Boltzmann equation in PET-MAD, on a structure that the potential relaxed and DFT didn't run on BeHgSe2 (I-42d), temperature: 300 finished: mean lattice thermal conductivity at 300 K by the Boltzmann equation in a learned potential = 1.27 W/(m K), mean lattice thermal conductivity with one isotope of each element at 300 K by the Boltzmann equation in a learned potential = 1.27 W/(m K), mean width of the phonons, as a share of their frequency, at 300 K by the Boltzmann equation in a learned potential = 3.42 %, share of the lattice thermal conductivity that is tunnelling between modes at 300 K by the Boltzmann equation in a learned potential = 9.82 %, share of the heat-carrying phonons' scattering that is by four-phonon collisions at 300 K by the Boltzmann equation in a learned potential = 20.1 %, free path beyond which half of the heat is carried at 300 K by the Boltzmann equation in a learned potential = 32.0 nm
r²SCAN+rVV10 run on In4Bi3Sb (P-43m) finished: volume = 37 Å³/atom
r²SCAN run on MgTe2 (Pnnm) finished: density = 5.07 g/cm³, energy above competing phases = 40 meV/atom, cohesive energy = 2.76 eV/atom
r²SCAN, with independent particles run on Os4Re2BaB2 (I4/mmm), gap: HSE06 finished: thickness for an optical density of 3 at 193 nm = 44 nm, film's refractive index n at 193 nm = 1.51, film's extinction coefficient k at 193 nm = 2.45
r²SCAN run on Ta7DyO19 (0001) surface (P-6c2) finished: surface energy = 1.5 J/m2
r²SCAN0 run on Ge3SiO8 (Cmmm) finished: calculated band gap = 6.2 eV
G0W0@r²SCAN run on S6As4O6 (R-3m) finished: calculated excess of the least direct gap over the band gap by G0W0, before the exciton = 0.09 eV
r²SCAN run on CuLuTe2 (R3m) finished: formation energy = -1.0 eV/atom
r²SCAN run on Ga12Mg17 (I-43m) finished: shear modulus = 21 GPa, Young's modulus = 55 GPa
r²SCAN+rVV10, for the best-conducting or the mean polarisation run on Rb2HfTe2F (P-3m1) finished: energy of the lowest plasmon for the best-conducting or the mean polarisation = 1.24 eV
r²SCAN, from the elastic constants run on AlN (F-43m) finished: longitudinal sound speed of a polycrystal = 10.89 km/s, shear sound speed of a polycrystal = 6.37 km/s, Debye temperature from the elastic constants = 943 K [experiment: AlN (P63mc): longitudinal speed of sound = 10400 m/s (single crystal, thickness extensional mode), transverse speed of sound = 6.4 km/s (from the single-crystal elastic constants); AlN (hexagonal, P63mc): Debye temperature = 950 K (from elastic constants, from polycrystalline elastic constants)]
r²SCAN+rVV10 run on NbTlI3Br2Cl (P1) finished: bulk modulus = 12 GPa